Calculated properties

formula; space group; case; theory; result; experiment
wurtzite GaN; P63mc; -3% uniaxial strain along [0001], other dimensions held; DFT (PBE); "strain energy per atom 13.04 meV atom⁻¹; axial stress under uniaxial loading (tensile positive) -11.55 GPa"; -
HgAl2S4; I-4; -; DFT (PBEsol); "lowest optical phonon frequency at Γ (imaginary shown as negative) 65.66 cm^-1; direction-averaged lattice contribution to the thermal conductivity at 300 K 3.278 W/mK; κ_ph(300 K) perpendicular to the c axis 3.231 W/mK; lattice thermal conductivity κ_L along c at 300 K 3.370 W/mK; average lattice thermal conductivity of the isotopically pure crystal at 300 K 3.292 W/mK"; -
NbSiC2; P63mc; -; PET-OMat-S (machine-learned potential); atomic volume 12 Å³ per atom; -
beta-brass (CuZn); -; +1% biaxial strain parallel to (111); r2SCAN meta-GGA; atomic volume 13 Å³ per atom; unstrained CuZn (Pm-3m): volume = 12.77 Å³/atom (diffraction)
antifluorite Na2Se; Fm-3m; -; DFT (PBEsol); "Hill shear modulus 15.24 GPa; Hill Young's modulus E_H 38.06 GPa; second-order elastic constant C11 45.87 GPa; second-order elastic constant C12 14.95 GPa; second-order elastic constant C44 15.09 GPa"; -
beta-Zr; Im-3m, cubic; -; DFT (PBEsol); atomic volume 22 Å³ per atom; volume = 23.72 Å³/atom (diffraction)
rhombohedral BaO3Ti; -; -1.5% uniaxial strain parallel to [0001]; DFT-LDA; "hole conductivity effective mass (directional harmonic mean) 1.151 m₀; strain energy per atom 2.678 meV atom⁻¹; axial stress under uniaxial loading (tensile positive) -4.409 GPa"; -
Pb2SeS; P4/mmm; -; DFT (PBEsol); compression modulus 56 GPa; -
AlB2-type B2Sc; -; -; DFT (PBEsol); "in-plane ρ_0 × λ (⊥ c) 9.112 10⁻¹⁶ Ω m²; ρλ along the c-axis 10.88 10⁻¹⁶ Ω m²"; -
zinc-blende BeS; F-43m; -; r2SCAN meta-GGA; calculated electronic band gap 3.6 eV; band gap = 5.5 eV
hexagonal CHfNb2; P63/mmc, hexagonal; -; DFT (PBEsol); near-Fermi-level density of states (DOS, window half-width ≈ 0.2 eV) 1.004 states/eV per atom; -
purple plague (AuAl2); Fm-3m; at 2.5 GPa; DFT (PBEsol); bulk resistivity at room temperature 6 μΩ·cm; AuAl2 (face-centred cubic, Fm-3m) at ambient pressure: resistivity = 7.9 μΩ cm